Calculated properties

With HSE06 hybrid DFT, we obtain for cubic Li$_{2}$O [Fm$\bar{3}$m] a bulk modulus of 88 GPa. As measured, Li2O (Fm-3m) has a bulk modulus of 90 GPa (anti-fluorite). With AM05, we obtain for alpha-Ta a bulk modulus of 209 GPa. In the lab, it shows a bulk modulus of 196 GPa (298 K). With rVV10, we obtain for orthorhombic SmAlO$_{3}$ a bulk modulus of 180 GPa. In experiments on it, the bulk modulus is 198 GPa (orthorhombic perovskite, Brillouin scattering). Calculations on zincblende CdS with r2SCAN meta-GGA yield a bulk modulus of 60 GPa. Experimentally, CdS (wurtzite, P63mc) has a bulk modulus of 62 GPa (298 K). Calculations on orthorhombic Al$_{2}$W$_{3}$O$_{12}$ with DFT-LDA yield a bulk modulus of 47 GPa. Calculations on filled skutterudite PrFe$_{4}$P$_{12}$ with DFT-LDA yield a bulk modulus of 182 GPa. With GGA-PBE, we obtain for hexagonal close-packed Lu a bulk modulus of 47 GPa. As measured, it has a bulk modulus of 47.6 GPa (hcp). Calculations on corundum-type Ti2O3 [R-3c] with HSEsol yield a bulk modulus of 211 GPa. Measurements on it find a bulk modulus of 207.29 GPa (α-Al2O3 type, 300 K, adiabatic, Hill average of single-crystal constants, ultrasonic pulse). With OFR2, Reuss's bound, as under hydrostatic pressure, we obtain for tellurobismuthite (Bi$_{2}$Te$_{3}$) a bulk modulus of 19 GPa. In experiments on Bi2Te3 (R-3m), the bulk modulus is 28.1 GPa (powder, equation-of-state fit below 3.2 GPa). Calculations on tetragonal TlInSe$_{2}$ [I4/mcm] with optB88-vdW yield a bulk modulus of 28 GPa. With vdW-DF2, we obtain for orthorhombic Ca$_{2}$CuO$_{3}$ [Immm] a bulk modulus of 105 GPa. With AM05, we obtain for InVO4 [Cmcm] a bulk modulus of 81 GPa. When InVO4 (Cmcm) is measured, the bulk modulus is 69 GPa (powder, synchrotron X-ray diffraction in a diamond-anvil cell).